Calculated properties

LiCuGe2Te3 (R3m) by DFT-PBE => mean atomic volume 24.5 Å³/atom
rhombohedral O6 Te1 W1 (R$\bar{3}$, rhombohedral) by DFT-HSE06 => mean atomic volume 12.4 Å³/atom
trigonal Ca2 N2 O1 Ta1 (P$\bar{3}$m1, trigonal) by r2SCAN+rVV10 => mean atomic volume 12.4 Å³/atom
rhombohedral Pt1 Te1 (R$\bar{3}$m, rhombohedral) by r2SCAN+rVV10 => mean atomic volume 23.8 Å³/atom; vs experiment: volume = 22.65 Å³/atom (diffraction)